V3WO8 (P1) / PBE / volume 9.9 Å³/atom
Ni2BaAs2O8 (R-3) / CHGNet 0.3.0 (machine-learned potential) / volume 13.6 Å³/atom; vs experiment: volume 12.82 Å³/atom (diffraction)
BiZn (Pbca) / LDA / volume 25.5 Å³/atom; vs experiment: BiZn (P63mc): volume 33.44 Å³/atom (diffraction)
Ga3AlP4 (Cm) / rVV10 / volume 21.1 Å³/atom
ordered Ga1.5Al0.5O3 (R-3) / MACE-MPA-0 (machine-learned potential) / volume 9.7 Å³/atom
HfSnS4 (P-3m1) / optB88-vdW / volume 22.9 Å³/atom
bismuth disulfide (BiS2) (C2/m) / PBEsol / volume 23.2 Å³/atom
tantalum ditelluride (TaTe2) (P63/mmc) / r2SCAN+D3(BJ) / volume 27.4 Å³/atom; vs experiment: TaTe2 (C2/m): volume 26.32 Å³/atom (diffraction)
ZnGeN2 (Ima2), at 15 GPa / PBEsol / volume 10.9 Å³/atom; vs experiment: ZnGeN2 (Pna21) at ambient pressure: volume 11.40 Å³/atom (diffraction)
zinc-blende germanium carbide (F-43m), -1.5% (110) biaxial strain / WC / volume 11.9 Å³/atom
α-silicon nitride / PBE / volume 10.7 Å³/atom; vs experiment: volume 10.49 Å³/atom (diffraction)
Ni2DyK4Se6 (C2) / PBE / volume 29.1 Å³/atom
VTaGe4 (Pmc21) / PBEsol / volume 15.8 Å³/atom
Al4CuRu (Cmmm), +1% (100) biaxial strain / PET-MAD-S 1.6 (machine-learned potential) / volume 14.1 Å³/atom
W5Ta (Cmmm), P = 3 GPa / PBE / volume 16.3 Å³/atom
ordered Ge0.75Sn0.25S0.5Te0.5 (P4/mmm), P = 1 GPa / LDA / volume 23.3 Å³/atom
Ti6GaBSb (P-6), at 4 GPa / SevenNet-0 (machine-learned potential) / volume 15.6 Å³/atom
WZrN2 (P-6m2) / PBEsol / volume 10.8 Å³/atom
GaB3N2As2 (Cm) / GFN1-xTB (tight binding) / volume 13.0 Å³/atom
TaSTe (P-6m2) / PBE+D3(BJ) / volume 21.4 Å³/atom
cubic perovskite calcium zirconate, P = 1.5 GPa / rigid-ion Morse (force field) / volume 13.9 Å³/atom; vs experiment: CaZrO3 (Pm-3m) at ambient pressure: volume 12.99 Å³/atom (diffraction)
Pb2SnS3 (Immm) / PET-MAD-S 1.6 (machine-learned potential) / volume 26.1 Å³/atom
antifluorite magnesium plumbide, -1.5% (001) biaxial strain / PBEsol / volume 26.5 Å³/atom; vs experiment: unstrained Mg2Pb (Fm-3m): volume 26.62 Å³/atom (diffraction)
ordered Hf0.25Zr0.25Ti0.5O2 (I-4), +1.2% (001) biaxial strain / PBE / volume 11.1 Å³/atom
Pd2HfTe4Se2 (P3m1) / PBE+D3(BJ) / volume 23.9 Å³/atom
CsCl-type MnHg (Pm-3m) / PBE / volume 18.1 Å³/atom; vs experiment: volume 18.21 Å³/atom (diffraction)
ordered PbS0.25Se0.25Te0.5 (Pmm2), -0.8% (010) biaxial strain / PBE / volume 31.4 Å³/atom
Mg2AsBr (R3m) / r2SCAN / volume 28.7 Å³/atom
InLa2 (P63/mmc) / r2SCAN / volume 32.9 Å³/atom
cubic tungsten trioxide, +0.5% (001) biaxial strain / r2SCAN / volume 13.9 Å³/atom; vs experiment: unstrained WO3 (P21/c): volume 13.22 Å³/atom (diffraction)
FeRuCo3Ni3 (P-4m2) / PBE / volume 11.4 Å³/atom
WMo2N3 (P-3m1) / PBEsol / volume 9.9 Å³/atom